C5H9Cl5MoNO2 (P21): theory against experiment

Volume: calculated: r2SCAN+rVV10 12.91 Å³/atom | measured: 13.18 Å³/atom (100 K, diffraction)